1. Ni6ZnCdO14 [R3]: GAM formation energy from the elements -0.38 eV per atom
2. PtCu3 [I4/mmm]: HSE (remark: doubtful: it includes the strain energy of another functional's geometry) formation energy from the elements -0.16 eV per atom [experiment: PtCu3 (Pm-3m): formation enthalpy -43.19 kJ/mol (powder, direct synthesis calorimetry)]
3. LaAl [Cmcm]: r²SCAN formation energy from the elements -0.47 eV per atom
4. Bi3Sb3S2Te7 [P1]: r²SCAN+D4 (remark: doubtful: it includes the strain energy of another functional's geometry) formation energy from the elements -0.21 eV per atom
5. Hf2NiAg3 [P4mm]: PET-OMat-S (machine-learned potential) formation energy from the elements -0.14 eV per atom
6. ordered ZrS1.5Se0.5 [C2/m]: rVV10 formation energy from the elements -1.59 eV per atom
7. TaV3Ir2Co4 [Amm2]: r²SCAN formation energy from the elements -0.21 eV per atom
8. Cs2TaVCl12 [P2/m]: GGA-PBEsol formation energy from the elements -1.48 eV per atom
9. InBP2 [R3m]: GGA-PBEsol formation energy from the elements 0.12 eV per atom
10. Sr3In3Sn2GeH3 [R3]: r²SCAN formation energy from the elements -0.49 eV per atom
11. TiNbMo5 [Fmm2]: PET-OMAD-S (machine-learned potential) formation energy from the elements -0.02 eV per atom
12. pyrite-type PbO2 [Pa-3]: GGA-PBEsol formation energy from the elements -0.85 eV per atom [experiment: PbO2 (plattnerite, P42/mnm): formation enthalpy -277.4 kJ/mol (298.15 K)]
13. Ta4NbSe4 [I4/m]: SCAN+rVV10 (remark: doubtful: it includes the strain energy of another functional's geometry) formation energy from the elements -0.52 eV per atom
14. Hf3Ru2Pd [P4/mmm]: GGA-PBEsol formation energy from the elements -0.70 eV per atom
15. Ba3Cu2Si4 [C2/m]: r²SCAN-L (remark: doubtful: it includes the strain energy of another functional's geometry) formation energy from the elements -0.41 eV per atom
16. TiTcCoSn [F-43m]: AM05 (remark: doubtful: it includes the strain energy of another functional's geometry) formation energy from the elements -0.30 eV per atom
17. Cd2HgTe3 [Cmc21]: PET-OMAD-S (machine-learned potential) formation energy from the elements -0.29 eV per atom
18. Cs2TcBr4I2 [I4/mmm]: r²SCAN+SOC (remark: doubtful: it includes the strain energy of another functional's geometry) formation energy from the elements -1.21 eV per atom
19. ZrSnPtSe3Te3 [Cm]: GAM (remark: doubtful: it includes the strain energy of another functional's geometry) formation energy from the elements -0.22 eV per atom
20. Pb4Ti2ZrSnO12 [Fmm2]: HSE formation energy from the elements -2.16 eV per atom
21. HfZr2TiSi8 [Amm2]: GGA-PBEsol formation energy from the elements -0.70 eV per atom
22. KNa2Au3As2 [R-3m]: PET-OMAD-S+D3(BJ) (machine-learned potential) formation energy from the elements -0.37 eV per atom
23. Sb2Te2Se [Cm]: rev-vdW-DF2 formation energy from the elements -0.17 eV per atom
24. HgIn2PbBr4 [C2/m]: SevenNet-l3i5 (machine-learned potential) (remark: doubtful: it relaxed to a cell whose proportions differ from the given one's by over 8%) formation energy from the elements -0.74 eV per atom
25. Ni6Cu5Al [Immm]: BLYP (remark: doubtful: it includes the strain energy of another functional's geometry) formation energy from the elements -0.06 eV per atom
26. AlOCl [Pca2_1]: rMS-RPBEl (remark: doubtful: it includes the strain energy of another functional's geometry) formation energy from the elements -2.27 eV per atom [experiment: AlOCl (orthorhombic): formation enthalpy -793.3 kJ/mol, or -2.741 eV/atom (298 K)]
27. MgCd3Zn2Te6 [Cm]: HSE formation energy from the elements -0.65 eV per atom
28. Y3Al3In2N8 [P2/m]: mBEEF formation energy from the elements -0.97 eV per atom
29. BaSrB2F10 [Imm2]: r²SCAN formation energy from the elements -3.60 eV per atom
30. Ta3W2Ru [P4/mmm]: vdW-DF2 (remark: doubtful: it includes the strain energy of another functional's geometry) formation energy from the elements -0.16 eV per atom
31. Zr2Ta3Ir [P6_3/mmc]: MACE-MPA-0 (machine-learned potential) formation energy from the elements -0.30 eV per atom
32. Cs4NiO4 [C2/m]: DFT-LDA (remark: doubtful: it includes the strain energy of another functional's geometry) formation energy from the elements -1.46 eV per atom